When K2PdBr4 [P4/mmm] (+2% uniaxial strain along [001]) is calculated with PBEsol, the lowest zone-center optical phonon frequency (negative if imaginary) is 45.09 1/cm.
When InP (F-43m) at ambient pressure is measured, the C44 is 46 GPa, the Poisson's ratio is 0.36, the longitudinal speed of sound is 5.13 km/s and the transverse speed of sound is 3.08 km/s. When InP (cubic, F-43m) at ambient pressure is measured, the Debye temperature is 420 K (300 K). When zinc-blende InP [F-43m] (at 4 gigapascals) is calculated with LDA, the second-order elastic constant C44 is 45.63 GPa, the ν_VRH is 0.334, the longitudinal acoustic velocity (polycrystalline average) is 5.093 km/s, the transverse acoustic velocity vT in polycrystalline form is 2.546 km/s and the Debye characteristic temperature from elastic data is 296.4 K.
In experiments on LiI (Fm-3m), the Poisson's ratio is 0.261 (rock salt, single crystal, 295 K, Hill average of single-crystal constants, ultrasonic pulse), the longitudinal speed of sound is 2.844 km/s (NaCl structure, polycrystal, derived from elastic constants and density, VRH average), the transverse speed of sound is 1.608 km/s (isotropic speed) and the Debye temperature is 179.8 K (rock salt, single crystal, 295 K, from elastic constants, from Hill average velocities, ultrasonic pulse). When rock-salt LiI is calculated with LDA, the ν_VRH is 0.229, the longitudinal acoustic velocity (polycrystalline average) is 3.276 km/s, the transverse acoustic velocity vT in polycrystalline form is 1.942 km/s and the Debye characteristic temperature from elastic data is 220.7 K.
Measurements on HfSiO4 (I41/amd) find a Young's modulus of 297 GPa (powder, nanoindentation). We ran PET-OMAD-S (machine-learned potential) on scheelite-type HfSiO4 [I41/a] and found that its G_VRH is 113.9 GPa, its aggregate Young's modulus Y (VRH) is 296.1 GPa, its second-order elastic constant C11 is 452.6 GPa, its second-order elastic constant C12 is 193.9 GPa, its second-order elastic constant C13 is 152.1 GPa and its second-order elastic constant C33 is 346.8 GPa.
When ZnCdSe2 [R3m] is calculated with optB88-vdW, the lowest zone-center optical phonon frequency (negative if imaginary) is 49.70 1/cm.
We ran PBE+D3(BJ) on SrGaSnH [P3m1] and found that its theoretical energy band gap is 0.42 eV.
When B2AsSb [P-4m2] is calculated with PBE, the ΔEf is 0.24 eV atom⁻¹.
When Mo3Ta [P4/mmm] (fixed WMo3 cell) is calculated with r2SCAN, the theoretical energy band gap is 0.00 eV.
When Pd3Ti [Pm-3m] (on the lattice of Pd3Sn) is calculated with WC (remark: doubtful), the density of electronic states g(E) within roughly 0.2 eV on either side of the Fermi level is 0.381 states/eV per atom.
When TiZr2N3 [I4/mmm] is calculated with PET-OMAD-S (machine-learned potential) (remark: without LO-TO splitting), the highest Γ-point phonon frequency is 616 1/cm.
In experiments on RuAl (Pm-3m), the volume is 13.39 Å³/atom (diffraction). We ran PET-OMAD-S (machine-learned potential) on RuAl [P63/mmc] and found that its volume per atom is 13.8 Å^3/atom.
When SnSi7 [P3m1] (fixed GeSi7 cell) is calculated with GFN1-xTB (tight binding), the density of electronic states g(E) within roughly 0.2 eV on either side of the Fermi level is 0.094 states/eV per atom.
When InYN2 [P3m1] is calculated with PBEsol (remark: doubtful), the ⟨ε∞⟩ is 7.954 and the direction-averaged n(0) is 2.820.
We ran PBE on AlMo3 [Pm-3m] and found that its density of electronic states g(E) within roughly 0.2 eV on either side of the Fermi level is 0.802 states/eV per atom, its mean carrier speed at the Fermi energy is 4.386 10⁵ m/s, its second-order elastic constant C11 is 193.6 GPa, its second-order elastic constant C12 is 222.9 GPa and its second-order elastic constant C44 is 78.27 GPa.
When beta-cristobalite SiO2 [I-42d] is calculated with PBEsol, the hole effective mass (harmonic mean over directions) is 3.142 m0.
We ran LDA on ScInN2 [P-4m2] and found that its ε(0) is 12.0.
We ran PBEsol on MgGeAs2 [P3m1] and found that its ΔEf is -0.10 eV atom⁻¹.
When PtRhCu2 [I4/mmm] (fixed Ru2RhPt cell) is calculated with PBEsol, the ρ0λ within the basal plane is 6.043 10⁻¹⁶ Ω m² and the c-axis resistivity–mean free path product is 7.855 10⁻¹⁶ Ω m².
We ran optB86b-vdW on YSeH [P-6m2] (+0.8% uniaxial strain along [11-20]) and found that its elastic strain energy is 0.489 meV/atom and its applied uniaxial stress (σ > 0 for tension) is 1.247 GPa.
When ZrSc3N4 [Pm-3m] is calculated with MS2 (remark: doubtful), the density of electronic states g(E) within roughly 0.4 eV on either side of the Fermi level is 0.136 states/eV per atom.
When CaS (Fm-3m) is measured, the volume is 23.03 Å³/atom (diffraction). When B1 CaS is calculated with PET-OMAD-S+D3(BJ) (machine-learned potential), the volume per atom is 21.4 Å^3/atom.
When rock-salt ScP (at 4 gigapascals) is calculated with PBEsol, the intrinsic resistivity at 300 K is 10.6 μΩ·cm.
We ran HSE06@PBE on CaCN2 [R-3m] (at 20 GPa) and found that its theoretical energy band gap is 4.85 eV.
When rock-salt LaTe [Fm-3m] (at 4.5 GPa) is calculated with r2SCAN, the density of electronic states g(E) within roughly 0.2 eV on either side of the Fermi level is 0.622 states/eV per atom, the mean carrier speed at the Fermi energy is 7.168 10⁵ m/s, the polarization-averaged intraband plasma energy is 5.263 eV and the direction-averaged ρλ is 13.43 10⁻¹⁶ Ω m².
When rock-salt SrO [Fm-3m] (-2% biaxial strain in the (001) plane) is calculated with PBEsol, the lowest zone-center optical phonon frequency (negative if imaginary) is 162.5 1/cm.
When In4As3Sb [P3m1] is calculated with PET-OMAD-S (machine-learned potential), the volume per atom is 29.8 Å^3/atom.
When Al3BN4 [P-43m] is calculated with PBEsol, the crystallographic density Dx is 3.319 g/cc, the nearest-neighbor distance averaged over all atoms is 1.736 angstrom, the a-axis lattice constant is 4.197 angstrom, the mean bond length at the B site for 4-fold coordination is 1.649 angstrom and the mean bond length at the Al site for 4-fold coordination is 1.880 angstrom.
We ran RPBE on Ir3Cu [Pm-3m] (remark: doubtful: it includes the strain energy of another functional's geometry) and found that its enthalpy of mixing ΔH_mix with respect to pure Fm-3m iridium and Fm-3m copper is 213.3 meV/atom.
We ran PBEsol on In2Ga [Fm-3m] (fixed PtIn2 cell) and found that its nearest-neighbor distance averaged over all atoms is 2.760 angstrom and its mean Ga-site bond distance (CN = 8) is 2.760 angstrom.
We ran PET-MAD-S 1.6 (machine-learned potential) on Ga [Cmce] and found that its lowest zone-center optical phonon frequency (negative if imaginary) is 75.57 1/cm.
When Ag2Au [R-3m] is calculated with PBEsol, the intrinsic resistivity at 300 K is 2.4 μΩ·cm.
Measurements on SrB2SnO6 (R-3) find a volume of 11.82 Å³/atom (diffraction). We ran PBEsol on dolomite-type SrB2SnO6 [R-3] and found that its volume per atom is 11.9 Å^3/atom.